Computed values

When TaInO2 (P-6m2, #187) is calculated with PBE, the density of states within about 0.2 eV of the Fermi level is 0.349 states/eV per atom, the shear modulus (Hill average) is 54.04 GPa, the Young's modulus (Hill average) is 136.8 GPa, the elastic constant C11 is 269.5 GPa, the elastic constant C12 is 110.7 GPa and the elastic constant C13 is -8.14 GPa.
When MnCoNi (P3m1, #156) is calculated with LDA, the density of states within about 0.2 eV of the Fermi level is 1.692 states/eV per atom, the mean Fermi velocity is 2.512 10⁵ m/s and the largest spin moment on one atom is 0.000 μB.
We ran SCAN on LuOs2Si2 (I4/mmm, #139) and found that its density of states within about 0.2 eV of the Fermi level is 0.598 states/eV per atom.
When Pb2FeTaO6 (P4/mmm, #123) is calculated with PBEsol (remark: not the ground state), the density of states within about 0.2 eV of the Fermi level is 0.266 states/eV per atom, the spin polarisation near the Fermi level is -50.99 % and the largest spin moment on one atom is 3.448 μB. In the lab, Pb2FeTaO6 (alloy, R3m) shows an ordered moment of 3.08 μB (for Fe, 10 K, neutron powder diffraction).
We ran optB86b-vdW on Ge2SiC (P-4m2, #115) (-1% biaxial strain in the (100) plane) and found that its density of states within about 0.2 eV of the Fermi level is 0.062 states/eV per atom, its energy relative to the unstrained cell is 2.477 meV/atom and its mean in-plane stress, positive in tension is -2.369 GPa.
When Ge2SbGaTe5 (P3m1, #156) (+1% biaxial strain in the (0001) plane, other dimensions held) is calculated with r²SCAN, the density of states within about 0.2 eV of the Fermi level is 0.231 states/eV per atom.
When Ba2PNbO6 (P4/mmm, #123) is calculated with PBEsol, the density of states within about 0.2 eV of the Fermi level is 0.063 states/eV per atom.
When CaIn (Pm-3m, #221) is calculated with LDA, the density of states within about 0.2 eV of the Fermi level is 0.469 states/eV per atom and the mean Fermi velocity is 8.791 10⁵ m/s.
When BaZrIn6 (P4/mmm, #123) (+2% uniaxial strain along [001]) is calculated with LDA, the density of states within about 0.2 eV of the Fermi level is 0.473 states/eV per atom.
We ran r²SCAN on VNbO4 (Cmmm) and found that its density of states within about 0.2 eV of the Fermi level is 0.406 states/eV per atom, its spin polarisation near the Fermi level is 82.21 % and its largest spin moment on one atom is 1.635 μB.
When Fe3Co2Ni (P4/mmm, #123) (-3.6% biaxial strain in the (001) plane, other dimensions held) is calculated with r²SCAN, the density of states within about 0.2 eV of the Fermi level is 0.815 states/eV per atom, the spin polarisation near the Fermi level is -66.55 % and the largest spin moment on one atom is 2.902 μB.
When WCrCN (I-4m2, #119) (at 2 GPa) is calculated with PBEsol, the density of states within about 0.2 eV of the Fermi level is 0.643 states/eV per atom, the spin polarisation near the Fermi level is 20.92 % and the largest spin moment on one atom is 1.741 μB.
We ran LDA on AlB2-type ZrB2 (P6/mmm, #191) (+1.2% uniaxial strain along [11-20]) and found that its density of states within about 0.2 eV of the Fermi level is 0.108 states/eV per atom.
We ran LDA on ordered Sn0.5Ge0.5 (P63mc, #186) (+2.4% uniaxial strain along [0001], other dimensions held) and found that its density of states within about 0.2 eV of the Fermi level is 0.041 states/eV per atom, its energy relative to the unstrained cell is 5.977 meV/atom and its uniaxial stress, positive in tension is 2.809 GPa.
We ran LDA on a 2D slab of CuGaAsCl (on the lattice of CuScAsCl) and found that its density of states within about 0.2 eV of the Fermi level is 0.689 states/eV per atom.
We ran r²SCAN on GeC (P63/mmc) (started as NiAs type) and found that its density of states within about 0.2 eV of the Fermi level is 0.222 states/eV per atom and its mean Fermi velocity is 6.817 10⁵ m/s.
When ordered Si0.5Ge0.5 (P63/mmc, #194) is calculated with PBE, the density of states within about 0.2 eV of the Fermi level is 0.354 states/eV per atom and the mean Fermi velocity is 11.41 10⁵ m/s.
When a 2D slab of ZrSnSe4 (-1.6% biaxial strain in its plane) is calculated with PBEsol, the density of states within about 0.2 eV of the Fermi level is 0.193 states/eV per atom.
We ran PBE on Si2C3 (R3m, #160) (at 12 GPa) and found that its density of states within about 0.2 eV of the Fermi level is 0.055 states/eV per atom.
We ran r²SCAN on Sr2SbNbO6 (P4/mmm, #123) (remark: doubtful) and found that its density of states within about 0.2 eV of the Fermi level is 0.288 states/eV per atom.
When Pd5PbSn (R3m) is calculated with PBE, the density of states within about 0.2 eV of the Fermi level is 0.554 states/eV per atom.
When Hf4AgCu (C2/m, #12) (-3% uniaxial strain along [001]) is calculated with PBEsol, the density of states within about 0.2 eV of the Fermi level is 0.475 states/eV per atom, the energy relative to the unstrained cell is 7.148 meV/atom and the uniaxial stress, positive in tension is -4.140 GPa.
When HfSnS4 (Cmmm, #65) (+1.5% uniaxial strain along [100], other dimensions held) is calculated with PBEsol, the density of states within about 0.2 eV of the Fermi level is 0.079 states/eV per atom, the energy relative to the unstrained cell is 2.791 meV/atom and the uniaxial stress, positive in tension is 2.757 GPa.
We ran PBEsol on B2 TaMo and found that its density of states within about 0.2 eV of the Fermi level is 0.582 states/eV per atom and its mean Fermi velocity is 8.071 10⁵ m/s.